First-principles data

## Sc4PAsBiSb (P2/m, monoclinic)
BEEF-vdW results
formation energy: -1.06 eV per atom

## ordered In0.8Al0.2Sb (I-4m2, tetragonal)
r2SCAN meta-GGA results
electron band mass: 0.03 mₑ

## MoSn3S7Se (P3m1)
r2SCAN+rVV10 results
D(E) averaged from about 0.4 eV below to about 0.4 eV above EF: 0.224 states/eV per atom

## CaLa2Cd3 (P4/mmm)
r2SCAN+SOC results
formation energy: -0.38 eV per atom

## fergusonite LaNbO4 (C2/c, monoclinic), +1% (010) biaxial strain
r2SCAN meta-GGA results
energy difference ΔE with respect to the unstrained lattice: 2.157 meV atom⁻¹
mean biaxial stress (tension positive): 2.438 GPa

## ordered Ta0.75Nb0.25NO (P1, triclinic)
DFT (PBEsol) results
static dielectric constant: 27.3

## rock salt ZrC
HSEsol results
volume: 12.7 Å³ per atom
experimental value: volume = 12.98 Å³/atom (298 K, diffraction)

## ZnB2O4 (C2/c, monoclinic)
HISS results
theoretical direct gap Eg,dir: 8.050 eV
reciprocal of the direction-averaged inverse hole effective mass: 1.422 mₑ
isotropic shear modulus μ (Hill approximation): 68.26 GPa
polycrystalline Young's modulus (Hill): 170.3 GPa
Voigt-Reuss-Hill Poisson ratio ν_VRH: 0.248
longitudinal sound speed in the polycrystalline material: 6.749 km s⁻¹

## LiSc2NbO6 (R3, rhombohedral), +4.5% (0001) biaxial strain
HSE06 hybrid DFT results
volume: 12.3 Å³ per atom

## CsMgN3O6 (R3, rhombohedral)
HSE06 hybrid DFT results
theoretical bandgap energy: 4.74 eV

## LuCuO2 (R-3m, rhombohedral), +2% equibiaxial strain in (10-10), other strain components zero
r2SCAN+D3(BJ)-ATM results
energy difference ΔE with respect to the unstrained lattice: 12.67 meV atom⁻¹
mean biaxial stress (tension positive): 6.753 GPa

## chalcostibite CuSbS2, under uniaxial strain of +1.2% in the [100] direction
r2SCAN meta-GGA results
remark: without LO-TO splitting
top zone-centre optical mode: 339 1/cm
experimental value: CuSbS2 (orthorhombic chalcostibite, Pnma): highest zone-centre phonon = 332 cm⁻¹ (film, Raman spectroscopy)